Simulation summary

When C1 N6 Nb6 W1 (space group P3m1, #156) is calculated with LDA, the E_f is -1.37 eV/atom.
We ran r2SCAN+rVV10 on nickel monosilicide (NiSi) (space group Pmmn, #59) (remark: doubtful: it includes the strain energy of another functional's geometry) and found that its E_f is -0.44 eV/atom. As measured, NiSi (Pnma) has a formation enthalpy of -86.3 kJ/mol.
When As2 Hf6 Mn1 (space group P-62m, #189) is calculated with PBEsol, the E_f is -0.63 eV/atom.
When Co3 Nb2 Ru1 (space group P6_3/mmc, #194) is calculated with PET-OMat-S (machine-learned potential), the E_f is -0.16 eV/atom.
When Hf2 N4 Ti1 Zr1 (space group P3m1, #156) is calculated with r2SCAN, the E_f is -1.83 eV/atom.
When ordered Sn0.8Ge0.2Te (space group R-3m, #166) is calculated with PET-MAD-S 1.6 (machine-learned potential), the E_f is -0.22 eV/atom.
We ran HSE06 on Hg6 S1 Se1 Te4 (space group Cm, #8) and found that its E_f is -0.25 eV/atom.
When In1 Sb1 Sn2 Te5 (space group Cmc2_1, #36) is calculated with rVV10, the E_f is -0.21 eV/atom.